Simulation summary

Compound & Space group & Case & experimental value & Functional & Remark & Result \\
\hline
CsCl-type RuTi & - & - & - & MS2 & - & electronic density of states near the Fermi level (within about 0.4 eV) 0.257 states/eV per atom \\
W3VS7Se & Pm & neutral V-on-W antisite (next to 4 S and 2 Se), 24-atom cell & - & r²SCAN+D3(BJ) & - & mean outward relaxation of the nearest neighbours around the defect -0.050 angstrom; maximum change in position of a host atom 0.055 angstrom \\
(100) Zn3Be2SSe4 surface & I-4m2 & 7.6 Å slab & - & hybrid DFT (HSE06) & - & calculated minimum vertical band gap 3.185 eV \\
BiLaNa2Te4 & P2/m & neutral Bi self-interstitial (Bi_i), supercell of 32 atoms & - & DFT (r2SCAN) & - & maximum change in position of a host atom 1.363 angstrom \\
Pd8V & I4/mmm & Au dopant on a Pd site (Au_Pd) (next to 10 Pd and 2 V), substituted fraction x = 1/24 & - & MS-B86bl & - & electronic density of states near the Fermi level (within about 0.4 eV) 1.000 states/eV per atom \\
In8Te3Se3S2 & Pm & Ga dopant on an In site (Ga_In) (site 7 of 8), substituted fraction x = 1/16 & - & r²SCAN+D3(BJ) & - & a 7.051 angstrom; b 4.088 angstrom; lattice constant c 17.27 angstrom; average bond length at the dopant site (4 nearest neighbors) 2.515 angstrom; volume change per atom -1.050 % \\
Ni2Cu7 & P-62m & Pd substituting for Cu (13-fold site), 4.76% Pd & - & DFT (r2SCAN) & - & a 6.928 angstrom; lattice constant c 2.471 angstrom; average bond length at the dopant site (13 nearest neighbors) 2.595 angstrom; volume change per atom 1.236 % \\
In4AlP4As & Imm2 & - & - & DFT (PBEsol) & - & calculated largest E_g near the Fermi energy 0.726 eV; calculated electronic gap between occupied and empty levels 0.726 eV \\
InIr2Mg & Fm-3m & - & - & DFT (r2SCAN) & - & volume per atom 16 Å3/atom \\
(001) ordered LiTe0.5S1.5 surface & P2_1/c & 7.7 Å slab & - & SG4 & doubtful: it includes the strain energy of another functional's geometry & surface energy per unit area 0.2 J m-2 \\
CuCaO2 & Cmmm & neutral Cu monovacancy (V_Cu) (4-fold site), supercell of 32 atoms & - & DFT (r2SCAN) & - & electronic density of states near the Fermi level (within about 0.4 eV) 0.267 states/eV per atom \\
Ti3Nb2Al2 & R-3m & - & - & GAM & - & electronic density of states near the Fermi level (within about 0.2 eV) 1.175 states/eV per atom \\
Ir3Mo & P6_3/mmc & - & - & DFT (PBEsol) & - & electronic density of states near the Fermi level (within about 0.4 eV) 0.627 states/eV per atom \\
V5Si & Cmmm & - & - & MACE-MPA-0 (machine-learned potential) & - & volume per atom 13 Å3/atom \\
(110) Au4ScCa surface & P4/mmm & 10.1 Å slab & - & DFT (PBEsol) & - & vacuum work function 3.7 eV \\
Si7C3 & Cm & Bi dopant on a Si site (Bi_Si) (site 4 of 7), substituted fraction x = 1/21 & - & DFT (r2SCAN) & - & a 11.25 angstrom; b 3.425 angstrom; lattice constant c 8.583 angstrom; average bond length at the dopant site (2 nearest neighbors) 2.491 angstrom; volume change per atom 4.070 % \\
CoLuH3 & Cmcm & - & - & DFT (r2SCAN) & - & a 3.543 angstrom; b 10.79 angstrom; lattice constant c 4.422 angstrom; mass density 9.309 g cm⁻³; mean NN distance 1.721 angstrom; minimum nearest-neighbour distance 1.547 angstrom \\
In8Pd2Ce & C2/m & - & - & PET-OMat-S (machine-learned potential) & - & incompressibility 57 GPa \\
Al6Ag4Ca & P-6m2 & Cd dopant on an Ag site (Cd_Ag) (9-fold site), substituted fraction x = 1/12 & - & SCAN & - & electronic density of states near the Fermi level (within about 0.4 eV) 0.284 states/eV per atom \\
KAuI4 & P21/c & (001) surface, 13.5 Å film & - & HISS & - & calculated band gap E_g 1.6 eV \\
Ga2Te5 & I4/m & Sc dopant on a Ga site (Sc_Ga), substituted fraction x = 1/8 & Ga2Te5 (I4/m): smallest direct gap 1.36 eV (film, optical absorption corrected for scattering) & GW (G0W0 from r²SCAN) & - & calculated largest E_g near the Fermi energy 1.779 eV; calculated electronic gap between occupied and empty levels 1.779 eV \\
InGeS3 & P-31m & two-dimensional crystal, 4-layer & - & r²SCAN+D3(BJ)-ATM & - & EA 4.8 eV \\
Sr2AuSb & P4/mmm & neutral Au interstitial, 32-atom cell & - & r²SCAN+SOC & - & electronic density of states near the Fermi level (within about 0.4 eV) 0.288 states/eV per atom \\
(100) Au5Ni surface & C2/m & 8.7 Å slab & - & DFT (r2SCAN) & - & vacuum work function 5.0 eV \\